{"compound": "PbBeF4 (lead beryllium fluoride)", "space_group": "#4", "method": "HSE06+D3", "theoretical direct band gap [eV]": 7.02, "theoretical density [g/cm3]": 6.18, "energy above the convex hull of competing phases [meV/atom]": 30}
{"compound": "CaLa2Se4", "space_group": "I-42d", "method": "r2SCAN+rVV10", "E_f [eV atom⁻¹]": -2.3}
{"compound": "V-Re-Os-Al compound V2ReOs2Al", "space_group": "#164", "method": "r²SCAN", "net magnetization [μ_B/atom]": 0.0}
{"compound": "Li5Mn2AgP4 (lithium manganese silver phosphide)", "space_group": "#82", "method": "r²SCAN", "theoretical density [g/cm3]": 3.19, "energy above the convex hull of competing phases [meV/atom]": 55, "crystal binding energy relative to isolated atoms [eV atom⁻¹]": 3.18, "total DOS at the Fermi energy [per eV per atom]": 0.22}
{"compound": "NbHSe2", "space_group": "#160", "system": "no spin", "method": "r2SCAN+rVV10", "E_f [eV atom⁻¹]": -0.9}
{"compound": "La-Rh-In compound LaRh6In4", "space_group": "#187", "method": "r²SCAN", "theoretical density [g/cm3]": 9.86, "energy above the convex hull of competing phases [meV/atom]": 230, "crystal binding energy relative to isolated atoms [eV atom⁻¹]": 4.54, "total DOS at the Fermi energy [per eV per atom]": 0.89}
{"compound": "GeVO4", "space_group": "I41md", "method": "r2SCAN+U", "energy of the lowest non-ferromagnetic order relative to the ferromagnetic state [meV per magnetic atom]": -2.4}
{"compound": "Mg2HgF6 (magnesium mercury fluoride)", "space_group": "#146", "method": "HSE", "net magnetization [μ_B/atom]": 0.0}
{"compound": "Cs8Fe2O3Te4", "space_group": "#164", "method": "r2SCAN+rVV10", "average volume per atom [Å³/atom]": 38}
{"compound": "Nb2Pb2C", "space_group": "P-3m1", "method": "r²SCAN", "G [GPa]": 26, "E-modulus [GPa]": 66}
{"compound": "TaMnGe (tantalum manganese germanide)", "space_group": "#62", "method": "r²SCAN", "maximum local moment m_max [μB]": 2.50, "saturation magnetic polarisation J_s [T]": 0.57, "unsigned degree of spin polarisation at E_F [%]": 16, "energy of the lowest non-ferromagnetic order relative to the ferromagnetic state [meV per magnetic atom]": 25}
{"compound": "Li3V3O8 (lithium vanadium oxide)", "space_group": "#5", "system": "no spin", "method": "r²SCAN", "theoretical density [g/cm3]": 3.64, "crystal binding energy relative to isolated atoms [eV atom⁻¹]": 5.45}
{"compound": "Ba2PtTiO5 (barium platinum titanium oxide)", "space_group": "#25", "method": "HSE", "theoretical direct band gap [eV]": 2.49, "theoretical density [g/cm3]": 7.76}
{"compound": "CsKCuSb", "space_group": "Cmcm", "method": "r2SCAN+rVV10", "net magnetization [μ_B/atom]": 0.0}
{"compound": "Y-Zr-Pd compound YZrPd2", "space_group": "#225", "method": "GGA-PBE", "theoretical density [g/cm3]": 8.07, "energy above the convex hull of competing phases [meV/atom]": 102, "crystal binding energy relative to isolated atoms [eV atom⁻¹]": 5.13, "total DOS at the Fermi energy [per eV per atom]": 0.88}
{"compound": "Cr2Be3Si (chromium beryllium silicide)", "space_group": "#194", "method": "r²SCAN", "E_f [eV atom⁻¹]": -0.2}
{"compound": "ordered Ba0.5Sr0.5S", "space_group": "#166", "method": "r²SCAN", "E_f [eV atom⁻¹]": -2.4}
{"compound": "LiAl2RuO6", "space_group": "R3", "method": "r²SCAN", "average volume per atom [Å³/atom]": 9}
{"compound": "KCoO2 (potassium cobalt oxide)", "space_group": "#122", "system": "pH: 7", "method": "a Pourbaix diagram (r2SCAN+U, with tabulated energies of ions and oxides)", "aqueous decomposition free energy ΔG_pbx at 1.23 V and pH 7 [eV atom⁻¹]": 0.40, "mole fraction of constituent elements other than O and H leached or evolved as gas at 1.23 V, pH 7 [%]": 50, "PBR based on oxygen-containing solid products (pH 7, 1.23 V)": 0.5}
{"compound": "Mo2NiCuP4 (molybdenum nickel copper phosphide)", "space_group": "#164", "method": "r²SCAN", "E_f [eV atom⁻¹]": -0.5}
{"compound": "CaAs2O6", "space_group": "P-31m", "method": "GGA-PBEsol", "net magnetization [μ_B/atom]": 0.0}
{"compound": "RbP2N3F2", "space_group": "#157", "method": "r²SCAN", "net magnetization [μ_B/atom]": 0.0}
{"compound": "TlAlSBr2", "space_group": "P212121", "method": "r2SCAN+rVV10", "average volume per atom [Å³/atom]": 30}
{"compound": "Na2Ta3Se9 (sodium tantalum selenide)", "space_group": "#38", "method": "r²SCAN", "theoretical density [g/cm3]": 6.10, "crystal binding energy relative to isolated atoms [eV atom⁻¹]": 4.40, "total DOS at the Fermi energy [per eV per atom]": 0.18}